RPBE run on monoclinic CuF2 (P21/c) finished: lattice parameter a = 3.792 Å, lattice parameter b = 4.669 Å, cell length c = 5.402 Å, unit-cell angle β = 117.20 °; vs measured: a = 3.294, b = 4.568, c = 5.358 Å (4.2 K, neutron powder diffraction, on the paper's own axes)
hybrid DFT (HSE06) run on hexagonal La2O2S (P-3m1) finished: formation energy = -3.3 eV per atom; vs measured: formation enthalpy -1724 kJ/mol (powder, average of compiled experimental values)
vdW-DF-cx run on orthorhombic LaGaO3 (Pnma) finished: formation energy = -2.8 eV per atom
LAK run on α-Fe2O3 (R-3c) finished: volume = 10 Å³ per atom; vs measured: volume 10.06 Å³/atom (diffraction)
DFT (LDA) run on 1T-PtS2 (P-3m1, No. 164) finished: volume = 17 Å³ per atom; vs measured: volume 18.26 Å³/atom (diffraction)
G0W0@PBE run on tetragonal CsPb2Br5, on the r2SCAN+rVV10 structure finished: calculated Eg^dir = 4.84 eV
r2SCAN+U run on Sm-211 (BaSm2CuO5) (remark: in its own antiferromagnetic order; 4f moments left out) finished: magnetic moment per atom = 0.0 μB per atom
OFR2 run on V2CAs (P63/mmc) finished: P-wave velocity = 7.58 km s⁻¹, vT = 4.34 km s⁻¹, Debye temperature = 628 K; vs measured: Debye temperature 444 K (211 MAX phase, calorimetric)